revTPSS run on MgCuSn [F-43m], neutral B interstitial, 24-atom supercell finished: DOS near E_F (about ±0.4 eV) = 0.303 states/eV per atom
WC run on (110) ordered Ge0.75Sn0.25 surface [C2/m], 11.9 Å slab, dangling bonds saturated with H finished: E_vac − E_VBM = 4.33 eV
PBEsol run on (100) monoclinic Ga2O3 surface, thickness t = 17.9 Å finished: E_vac − E_CBM = 4.81 eV; vs observed: electron affinity 4 eV (single crystal, (100) face, photoemission spectroscopy)
LDA run on InGa2Sb3 [I-4m2] finished: mean atomic volume = 29.7 Å³/atom
PBE run on ScAl3Ga4S12 [R3] finished: m_e* = 0.20 m0
PBE0 run on zinc-blende CdO finished: calculated band gap = 1.69 eV; vs observed: CdO (Fm-3m): optical gap 2.29 eV (polycrystal, direct, Burstein-shifted, electron concentration 0.9 to 1.6e20 cm-3, photocurrent quantum yield spectra)
PBE0@PBE run on (100) orthorhombic MgSiN2 surface, thickness t = 5.3 Å finished: E_vac − E_VBM = 6.12 eV
PET-MAD-S 1.6+D3(BJ) (machine-learned potential) run on ordered Al0.25In0.5Ga0.25As [P-42m] finished: ω_max(Γ) of the simulation cell = 340.3 cm-1, mixing enthalpy with respect to P-43m In3GaAs4 and P-43m Al3GaAs4 = 9.046 meV atom⁻¹
PBE+D3(BJ) run on WSSe [R3m], two-dimensional crystal, thickness of 3 layers (remark: doubtful) finished: E_vac − E_CBM = 3.26 eV
LDA run on ZrMoS4 [Pmmn] (remark: doubtful: it includes the strain energy of another functional's geometry) finished: heat of formation = -1.30 eV atom⁻¹
PET-MAD-S 1.6 (machine-learned potential) run on ordered NiGa0.5Al0.5 [Fm-3m] finished: mean atomic volume = 11.8 Å³/atom
PBEsol run on InAlPSb [R3m], (11-20) surface, 6.3 Å film (remark: doubtful: the gap is so narrow that the bands may be crossed or inverted) finished: calculated direct gap E_g,dir = 0.116 eV